First-principles data

C20H12N4NiS8 in P-1, triclinic | HISS | highest spin magnetic moment among all atomic sites: 0.221 μB
CuS2C2O6F6 in P-1, triclinic | HLE16 | highest spin magnetic moment among all atomic sites: 0.565 μB
C9H8INO2S in P-1, triclinic, P = 3 GPa | r2SCAN+D3(BJ) | V/N: 10.2 Å3/atom [measured: C9H8INO2S (P-1) at ambient pressure: volume = 12.69 Å³/atom (298 K, diffraction)]
In5PBi4 in I-4, at 3 GPa | DFT (LDA) | computed bandgap energy: 0.00 eV
intermetallic Ru7Co3 in P-6m2, hexagonal | DFT (LDA) | mean density of states in a window of roughly ±0.2 eV centred on E_F: 1.063 states/eV per atom | electron spin polarization in an energy window around E_F: 0.89 % | highest spin magnetic moment among all atomic sites: 0.878 μB
BaAuP in I-4m2, on the lattice of SrAuP | DFT-PBEsol | c33: 179.3 GPa | c44: 36.32 GPa | Poisson's ratio (Hill): 0.322 | speed of sound (longitudinal, polycrystalline): 4.183 km s⁻¹ | transverse wave speed c_T in a polycrystalline solid: 2.146 km s⁻¹ | Θ_D (elastic): 253.1 K
intermetallic Au2AgSn4 in R-3m, rhombohedral, P = 4.5 GPa | DFT-PBEsol | V/N: 22.3 Å3/atom
C2H5NO2 in P21, monoclinic, P = 4 GPa | mBEEF (remark: doubtful: it includes the strain energy of another functional's geometry) | ΔH relative to P31: 0.930 meV atom⁻¹